{"compound": "Mg₂SnSiN₄", "space_group": "I4̄2m", "system": "at 4.5 GPa", "method": "TPSS", "electron effective mass [m_0]": 0.23}
{"compound": "chrysene (C₁₈H₁₂)", "system": "at 1.5 GPa", "method": "SCC-DFTB+LJ (tight binding)", "remark": "doubtful", "electron effective mass [m_0]": 5.32}
{"compound": "ordered Zr₀.₇₅Ti₀.₂₅O₂", "space_group": "P4̄3m", "system": "at 7.5 GPa", "method": "TM", "electron effective mass [m_0]": 2.72}
{"compound": "P", "space_group": "R3̄m", "method": "rev-vdW-DF2", "electron effective mass [m_0]": 0.41, "experiment": "P (black phosphorus, Cmce): electron mass = 0.38 m_e (single crystal, cyclotron mass, field perpendicular to ab plane, 10.4 meV, cyclotron resonance)"}
{"compound": "Ba₂YNbO₆", "space_group": "Fm3̄m", "system": "+1% uniaxial strain along [111], other dimensions held", "method": "DFT (LDA)", "remark": "doubtful", "electron effective mass [m_0]": 0.66}
{"compound": "C6H5PO3", "space_group": "P21/m", "system": "at 1 GPa", "method": "DFT (LDA)", "electron effective mass [m_0]": 2.49}
{"compound": "C2HgN2Se2", "space_group": "C2/m", "system": "on the lattice of C2HgN2S2", "method": "rev-vdW-DF2", "electron effective mass [m_0]": 0.75}
{"compound": "ordered GaTe₀.₅S₀.₅", "space_group": "R3m", "system": "-1% uniaxial strain along [1-100]", "method": "rev-vdW-DF2", "electron effective mass [m_0]": 0.18}
{"compound": "Xe", "space_group": "Im3̄m", "system": "+3.6% shear strain between [001] and [110]", "method": "r²SCAN+D3(BJ)", "electron effective mass [m_0]": 0.41}
{"compound": "N", "space_group": "Immm", "system": "at 4.5 GPa", "method": "rev-vdW-DF2", "electron effective mass [m_0]": 1.33}
{"compound": "Mg3Hg2ZnTe6", "space_group": "Cm", "method": "DFT-r2SCAN", "electron effective mass [m_0]": 0.12}
{"compound": "Bi2Te3", "space_group": "P-3m1", "system": "+1% biaxial strain in the (0001) plane", "method": "DFT (LDA)", "electron effective mass [m_0]": 0.10, "experiment": "unstrained Bi2Te3 (tetradymite, R-3m): electron mass = 0.58 m_e (density-of-states)"}
{"compound": "SnAsSe", "space_group": "Pnna", "method": "rev-vdW-DF2", "electron effective mass [m_0]": 0.31}
{"compound": "CaAgTeCl", "space_group": "R3̄m", "method": "rev-vdW-DF2", "electron effective mass [m_0]": 0.25}
{"compound": "cubic perovskite CsPbBr₃", "method": "DFT-PBEsol", "electron effective mass [m_0]": 0.19}
{"compound": "Bi2SO5", "space_group": "P1", "method": "vdW-DF-cx", "electron effective mass [m_0]": 0.54}
{"compound": "C13H10N4Se5", "space_group": "C2", "method": "r²SCAN+D3(BJ)", "remark": "doubtful", "electron effective mass [m_0]": 2.76}
{"compound": "Ba₃Mg₂Cu₂As₄", "space_group": "P3̄m1", "method": "DFT-HSE06", "electron effective mass [m_0]": 0.68}
{"compound": "Cs₂LiRhF₆", "space_group": "P3̄m1", "method": "DFT-HSE06", "remark": "doubtful", "electron effective mass [m_0]": 5.83}
{"compound": "K₂SnI₆", "space_group": "P4/mnc", "method": "DFT-r2SCAN", "electron effective mass [m_0]": 0.39}
{"compound": "Na₃GaI₄", "space_group": "I4/mmm", "method": "AM05", "electron effective mass [m_0]": 0.30}
{"compound": "zincblende CdSe", "method": "AM05", "electron effective mass [m_0]": 0.06, "experiment": "CdSe (F-43m): electron mass = 0.119 m_e (film, doped, 10.5 nm, 4.2 K, cyclotron resonance)"}
{"compound": "Ga₅AlP₅As", "space_group": "P3m1", "method": "DFT (LDA)", "remark": "doubtful", "electron effective mass [m_0]": 0.16}
{"compound": "LaLuO₃", "space_group": "P2/c", "method": "DFT-HSE06", "electron effective mass [m_0]": 1.45}
{"compound": "LiFeBr2I2", "space_group": "C2", "method": "DFT-PBEsol", "remark": "doubtful", "electron effective mass [m_0]": 3.79}
{"compound": "Sr3Mg2Ag2Sb4", "space_group": "P-3m1", "method": "BLYP", "electron effective mass [m_0]": 0.27}
{"compound": "C₂₄H₁₆F₄I₂N₂", "space_group": "P1̄", "method": "r²SCAN+D3(BJ)", "remark": "doubtful: the k-points may have missed a band edge, or a crossing of bands", "electron effective mass [m_0]": 6.92}
{"compound": "CaNbVO6", "space_group": "Cm", "system": "+4.5% shear strain between [010] and [100]", "method": "WC", "remark": "doubtful", "electron effective mass [m_0]": 2.57}
{"compound": "B₂PAs", "space_group": "R3m", "system": "-2.4% biaxial strain in the (10-10) plane", "method": "DFT-HSE06", "electron effective mass [m_0]": 0.30}
{"compound": "Cu₂CdSiTe₄", "space_group": "Ama2", "system": "+2.25% shear strain between [100] and [010]", "method": "DFT-PBEsol", "remark": "doubtful: the gap is so narrow that the bands may be inverted", "electron effective mass [m_0]": 0.07}
{"compound": "C14H14Br2N2OZn", "space_group": "P-1", "method": "rVV10", "remark": "doubtful", "electron effective mass [m_0]": 5.77}
{"compound": "α-cristobalite GeO₂", "system": "+1.2% shear strain between [100] and [001]", "method": "DFT-PBEsol", "electron effective mass [m_0]": 0.45}